Computed values

Crystal  Symmetry  Case  Method  Remark  Result  measured
intermetallic Zr<sub>3</sub>Co<sub>2</sub>PdAl<sub>3</sub>  P-62m  (10-10) facet, 6.0 Å thick  r²SCAN  -  WF 3.59 eV  -
ThCr2Si2-type Fe2ErGe2(1 0 0)  -  3.9 Å thick film  PBEsol+DMFT  4f levels left out  calculated VBM–CBM gap 0.00 eV  bulk Fe2ErGe2 (I4/mmm): band gap 0 eV (metallic, no gap)
intermetallic PtPd<sub>3</sub>  P-6m2  (11-20) facet, 4.1 Å thick  SevenNet-0 (machine-learned potential)  -  surface energy γ 1.60 J/m^2  -
Cd<sub>6</sub>MgSeTe<sub>6</sub>  R3m  -  DD-RSH-CAM  -  calculated widest gap in the density of states around E<sub>F</sub> 1.697 eV; calculated HOMO-LUMO energy gap ΔE<sub>HL</sub> 1.697 eV  -
TaBSe  R-3m  neutral Ta self-interstitial, 24 atoms/cell  r2SCAN+rVV10+SOC  -  density of states within about 0.4 eV of the Fermi energy 0.386 states/eV per atom  -
cubic La2O3  Ia-3  Nb substituting for La (site 1 of 2), 1 in 16  PBEsol  doubtful: the cell isn't fully relaxed  net magnetic moment of the simulation cell (spin only) 1.036 μ_B; maximum local spin moment 0.455 μ_B  -
AgCd2GaS4  Pmn21  Cu substituting for Cd, 1 in 8  PBEsol  doubtful  net magnetic moment of the simulation cell (spin only) 0.212 μ_B; maximum local spin moment 0.057 μ_B  -
CaO2  Immm  (001) surface, 6.8 Å film  HSEsol  -  calculated lowest direct bandgap 3.997 eV  -
FrK<sub>2</sub>NbO<sub>4</sub> (francium potassium niobium oxide)  I-42m  (100) facet, 16.2 Å thick  LDA  -  calculated lowest direct bandgap 2.852 eV  -
TiIrCuAl  F-43m  (110) surface, 4.3 Å film  PBEsol  -  surface energy γ 2.02 J/m^2  -
ordered CdS<sub>0.75</sub>Se<sub>0.25</sub>  Pmn2<sub>1</sub>  Pb dopant on a Cd site (site 1 of 3), substituted fraction x = 1/16  HSEsol  -  calculated widest gap in the density of states around E<sub>F</sub> 1.597 eV; calculated HOMO-LUMO energy gap ΔE<sub>HL</sub> 1.597 eV  -
Ga<sub>2</sub>Al<sub>5</sub>N<sub>7</sub> (gallium aluminum nitride)  C2/m  (001) facet, 12.8 Å thick  PBEsol  -  IP 5.20 eV  -
MgSc3In  Cmcm  (010) surface, 10.3 Å film  PET-MAD-S 1.6 (machine-learned potential)  -  surface energy γ 1.45 J/m^2  -
Nb<sub>4</sub>GeSe<sub>8</sub>  C2/m  sheet, 2L  r2SCAN+rVV10  -  mean NN distance 2.602 Å; out-of-plane distance between the outermost atoms 23.78 Å; mean interlayer spacing ⟨d⟩ 13.35 Å  -
intermetallic V<sub>2</sub>WRh  P4/mmm  (110) facet, 4.3 Å thick  r2SCAN+SOC  -  density of states within about 0.2 eV of the Fermi energy 0.895 states/eV per atom  -
YFe<sub>4</sub>Ge<sub>2</sub> (yttrium iron germanide)  -  (100) film, thickness ≈ 7 Å, Si substituted for the outermost Ge  r²SCAN  -  density of states within about 0.2 eV of the Fermi energy 0.798 states/eV per atom; DOS spin polarization near E<sub>F</sub> -31.19 %; maximum local spin moment 2.658 μ_B  -
intermetallic SrCa<sub>2</sub>Cu<sub>2</sub>  P4/mbm  -  N12  -  density of states within about 0.4 eV of the Fermi energy 0.716 states/eV per atom  -
ordered Sn<sub>0.375</sub>Ge<sub>0.625</sub>Se<sub>0.375</sub>Te<sub>0.625</sub>  Pm  neutral Sn self-interstitial, 32-atom host supercell, chemical potentials taken from the elemental phases  r²SCAN  doubtful: it includes the strain energy of another functional's geometry  formation energy 1.63 eV  -
intermetallic TaCo<sub>4</sub>Ag  F-43m  neutral O interstitial, 24 atoms/cell  r²SCAN  -  density of states within about 0.4 eV of the Fermi energy 0.836 states/eV per atom; DOS spin polarization near E<sub>F</sub> -46.99 %; net magnetic moment of the simulation cell (spin only) 22.73 μ_B; maximum local spin moment 1.778 μ_B  -
chalcopyrite InCuS<sub>2</sub>  I-42d  -  mBEEF  -  calculated widest gap in the density of states around E<sub>F</sub> 0.499 eV; calculated HOMO-LUMO energy gap ΔE<sub>HL</sub> 0.499 eV  band gap 1.55 eV (chalcopyrite, direct)
TlNa<sub>2</sub>PO<sub>4</sub>  I-42m  -  MS0  doubtful  harmonic average of the effective mass of holes over crystal directions 0.864 m₀  -
ScHfGe<sub>4</sub> (scandium hafnium germanide)  Amm2  (110) facet, 8.0 Å thick  PBEsol  -  WF 4.18 eV  -
Ca<sub>2</sub>CdSb<sub>2</sub> (calcium cadmium antimonide)  Cmc2<sub>1</sub>  (010) facet, 8.6 Å thick  PBEsol+D3(BJ)  -  calculated lowest direct bandgap 0.465 eV  -
Zr<sub>2</sub>Ta<sub>3</sub>Si<sub>4</sub> (zirconium tantalum silicide)  P2<sub>1</sub>/c  neutral Si-site vacancy (next to 1 Si, 5 Ta and 3 Zr), 36 atoms/cell  PBEsol  -  density of states within about 0.4 eV of the Fermi energy 0.329 states/eV per atom  -